Calculated properties

rSCAN predicts that potassium sulfide (KS) (#225) has a DOS near EF (about ±0.2 eV) of 3.622 states/eV per atom and an average electron speed at the Fermi level of 1.106 10⁵ m/s.
PBEsol gives barium iridium carbide (Ba2IrC6) (#225) a DOS near EF (about ±0.2 eV) of 0.886 states/eV per atom.
PBEsol gives gold silver antimonide (Au5Ag4Sb) (#156) (at a pressure of 8 GPa) a DOS near EF (about ±0.2 eV) of 0.266 states/eV per atom.
HSE06 predicts that the Co-In compound CoIn4 (#229) has a DOS near EF (about ±0.2 eV) of 0.336 states/eV per atom, a spin polarization P close to the Fermi level of 25.46 % and a maximum spin magnetic moment on a single atom of 1.637 Bohr magnetons.
PBEsol predicts that magnesium yttrium nitride (Mg2Y6N) (#225) ((001) in-plane biaxial strain of -0.8%) has a DOS near EF (about ±0.2 eV) of 1.189 states/eV per atom, a strain-induced change in total energy of 1.042 meV/atom and a half-trace of the in-plane stress tensor (compression negative) of -0.770 GPa.
TM predicts that the Re-Cr compound ReCr8 (#139) has a DOS near EF (about ±0.2 eV) of 0.774 states/eV per atom.
MS0 gives Zr5Ru4Co (P4/mmm) (at 3 GPa) (remark: doubtful) a DOS near EF (about ±0.2 eV) of 0.389 states/eV per atom.
MS-B86bl predicts that the Co-Pt-Ni compound Co4PtNi (#187) has a DOS near EF (about ±0.2 eV) of 0.630 states/eV per atom, a spin polarization P close to the Fermi level of -51.99 % and a maximum spin magnetic moment on a single atom of 1.900 Bohr magnetons.
r²SCAN gives La2Cu2PbSn (P-6m2) a DOS near EF (about ±0.2 eV) of 0.259 states/eV per atom.
PBEsol predicts that MgCu2-type Al2Ho (+3.6% uniaxial strain parallel to [001]) (remark: not the ground state) has a DOS near EF (about ±0.2 eV) of 1.713 states/eV per atom, a spin polarization P close to the Fermi level of -61.39 %, a maximum spin magnetic moment on a single atom of 3.570 Bohr magnetons, a strain-induced change in total energy of -115.4 meV/atom and an axial stress under uniaxial loading (tensile positive) of 3.807 GPa. When unstrained Al2Ho (Fd-3m) is measured, the ordered moment is 8.6 μB (for Ho, polarized neutron diffraction).
r²SCAN predicts that Cu2NF (I41/amd) has a DOS near EF (about ±0.2 eV) of 0.800 states/eV per atom.
WC gives the Sr-Pd-Cu-Zn compound SrPdCuZn (#160) a DOS near EF (about ±0.2 eV) of 0.413 states/eV per atom and an average electron speed at the Fermi level of 6.540 10⁵ m/s.
PBEsol gives the W-Cr-Ni compound WCrNi (#74) ((010) in-plane biaxial strain of -1%) a DOS near EF (about ±0.2 eV) of 1.107 states/eV per atom, a strain-induced change in total energy of 3.615 meV/atom and a half-trace of the in-plane stress tensor (compression negative) of -4.670 GPa.
OFR2 gives the Ag-Al compound AgAl5 (#123) a DOS near EF (about ±0.2 eV) of 0.347 states/eV per atom.
rVV10 gives the W-Co compound WCo3 (#187) a DOS near EF (about ±0.2 eV) of 1.158 states/eV per atom, an average electron speed at the Fermi level of 2.701 10⁵ m/s, a spin polarization P close to the Fermi level of -30.73 % and a maximum spin magnetic moment on a single atom of 1.717 Bohr magnetons.
PBEsol predicts that Au3AgSn3 (Cm) (+1% biaxial strain in the (100) plane) has a DOS near EF (about ±0.2 eV) of 0.364 states/eV per atom, a strain-induced change in total energy of 1.166 meV/atom and a half-trace of the in-plane stress tensor (compression negative) of 0.874 GPa.
r²SCAN predicts that vanadium rhenium silicide (V3Re4Si) (#47) has a DOS near EF (about ±0.2 eV) of 0.487 states/eV per atom.
r2SCAN+D3(BJ) predicts that platinum selenide (Pt2Se3) (#166) has a DOS near EF (about ±0.2 eV) of 0.240 states/eV per atom.
MS0 predicts that the Sc-Co-Ag compound Sc3CoAg2 (#123) ((001) in-plane biaxial strain of +2.25%) has a DOS near EF (about ±0.2 eV) of 0.635 states/eV per atom, a spin polarization P close to the Fermi level of 10.02 % and a maximum spin magnetic moment on a single atom of 1.398 Bohr magnetons.
PBEsol predicts that NiTlSe (C2/m) has a DOS near EF (about ±0.2 eV) of 0.314 states/eV per atom.
LDA gives the Mo-Rh-Pt compound MoRh2Pt (#25) (+2.25% uniaxial strain parallel to [010]) a DOS near EF (about ±0.2 eV) of 1.047 states/eV per atom, an average electron speed at the Fermi level of 3.676 10⁵ m/s, a strain-induced change in total energy of 9.141 meV/atom and an axial stress under uniaxial loading (tensile positive) of 8.973 GPa.
PBEsol gives SnZnCu2Se3Te (#8) a DOS near EF (about ±0.2 eV) of 0.086 states/eV per atom.
r²SCAN predicts that Mo2ZrSe4Te2 (#8) has a DOS near EF (about ±0.2 eV) of 0.470 states/eV per atom.
HSE06 predicts that the Mn-Fe-Pt-Ni compound MnFePtNi5 (#38) (under uniaxial strain of +3% in the [100] direction, other dimensions fixed) has a DOS near EF (about ±0.2 eV) of 0.150 states/eV per atom, a spin polarization P close to the Fermi level of 22.88 % and a maximum spin magnetic moment on a single atom of 3.971 Bohr magnetons.
PBEsol predicts that NiAs-type NbS (P63/mmc) (+3% uniaxial strain along [1-100]) has a DOS near EF (about ±0.2 eV) of 0.636 states/eV per atom, an average electron speed at the Fermi level of 5.338 10⁵ m/s, a strain-induced change in total energy of 6.386 meV/atom and an axial stress under uniaxial loading (tensile positive) of 4.897 GPa.
r²SCAN predicts that the Fe-Co-Pt compound FeCo2Pt5 (#65) has a DOS near EF (about ±0.2 eV) of 0.643 states/eV per atom, a spin polarization P close to the Fermi level of -42.16 % and a maximum spin magnetic moment on a single atom of 3.423 Bohr magnetons.
r²SCAN predicts that barium scandium rhodium oxide (BaScRhO6) (#149) has a DOS near EF (about ±0.2 eV) of 0.609 states/eV per atom, a spin polarization P close to the Fermi level of 68.14 % and a maximum spin magnetic moment on a single atom of 1.039 Bohr magnetons.
LDA gives CaCuO2 (Cmmm) (-1.5% biaxial strain in the (010) plane) a DOS near EF (about ±0.2 eV) of 0.267 states/eV per atom.
PBEsol gives Lu3O (P6322) a DOS near EF (about ±0.2 eV) of 1.050 states/eV per atom, a GH of 48.64 GPa, a Young's modulus (Voigt–Reuss–Hill average) of 121.1 GPa, a single-crystal elastic constant C11 of 142.3 GPa, a single-crystal elastic constant C12 of 52.10 GPa and a single-crystal elastic constant C13 of 44.51 GPa.
HSE06 predicts that Sc5Sb4Se (#87) has a DOS near EF (about ±0.2 eV) of 0.208 states/eV per atom.
optB88-vdW gives strontium cobalt tin germanide (SrCoSn2Ge) (#107) a DOS near EF (about ±0.2 eV) of 0.504 states/eV per atom.
MGGAC gives the Ta-W compound Ta3W (#71) (strained +3.6% in shear between [100] and [010]) a DOS near EF (about ±0.2 eV) of 0.868 states/eV per atom and an average electron speed at the Fermi level of 5.066 10⁵ m/s.